N in P63/mmc (at 1 GPa) was studied in rev-vdW-DF2, where its volume equals 18.0 Å³/atom. Within SevenNet-0 (machine-learned potential), Cr3S4 in R-3 (at p = 2 GPa) is found to have a volume of 17.1 Å³/atom. In experiments on Cr3S4 (C2/m) at ambient pressure, the volume is 15.71 Å³/atom (diffraction). CaLaY2Te4 in Imma (Imma order with 62% unlike pairs) was studied in TM, where its volume equals 30.4 Å³/atom. Ba2CaB2Se6 in C2/m was studied in HSE, where its volume equals 27.8 Å³/atom. ordered In0.4Al0.2Ga0.4P0.8As0.2 in Cm (-2.4% axial strain in the [100] direction) was studied in GGA-PBEsol, where its volume equals 22.3 Å³/atom. Within PET-MAD-S 1.6+D3(BJ) (machine-learned potential), GaScYN3 in Imm2 (at p = 10 GPa) is found to have a volume of 11.3 Å³/atom. MgLu2B6 in P6/mmm (P6/mmm order with 33% unlike pairs) was studied in r²SCAN, where its volume equals 10.7 Å³/atom. Within PET-OMat-S (machine-learned potential), NiRhRu4 in P3m1 is found to have a volume of 13.4 Å³/atom. Li3ScBi2 in P-3m1 was studied in SevenNet-0 (machine-learned potential), where its volume equals 21.1 Å³/atom. CsCl-type InPd (under biaxial strain of -3% in the (111) plane) was studied in PET-OMAD-S (machine-learned potential), where its volume equals 16.7 Å³/atom. Within SevenNet-0 (machine-learned potential), Mo2Al2RuC5 in R3m is found to have a volume of 10.4 Å³/atom. Within r²SCAN, Al3Rh in P6_3/mmc is found to have a volume of 15.2 Å³/atom. alpha-aluminum trihydride was studied in r²SCAN, where its volume equals 8.3 Å³/atom. In experiments on AlH3 (Pnnm), the volume is 9.52 Å³/atom (293 K, diffraction). Within EAM (force field), Ni7W in P-6m2 (+1.5% axial strain in the [1-100] direction) is found to have a volume of 11.5 Å³/atom. Within SevenNet-0 (machine-learned potential), D019 InNi3 (at p = 12 GPa) is found to have a volume of 12.2 Å³/atom. Within HSE, AlKTe2 in I4/mcm is found to have a volume of 32.8 Å³/atom. NaHgPS4 in I-4 was studied in AM05, where its volume equals 27.1 Å³/atom. Within PET-MAD-S 1.6 (machine-learned potential), Bi2SnBa in Cmcm is found to have a volume of 35.4 Å³/atom. Y2Cu2S5 in P42/m was studied in PET-OMat-S (machine-learned potential), where its volume equals 20.2 Å³/atom. Within r²SCAN+D3(BJ), Mo3S2Se4 in Cm (under biaxial strain of +2.25% in the (001) plane) is found to have a volume of 20.3 Å³/atom. Within rSCAN, ordered BaSn0.5Ge0.5O3 in P4/mmm (under biaxial strain of +2.4% in the (001) plane) is found to have a volume of 13.5 Å³/atom. SnCuNiPd in Pmmm was studied in r²SCAN, where its volume equals 14.2 Å³/atom. Within GGA-PBEsol, Sc6Mg2O in Fm-3m (under biaxial strain of -1.2% in the (001) plane) is found to have a volume of 20.0 Å³/atom. Within GGA-PBEsol, Ir2RuCr in P4/mmm is found to have a volume of 13.3 Å³/atom.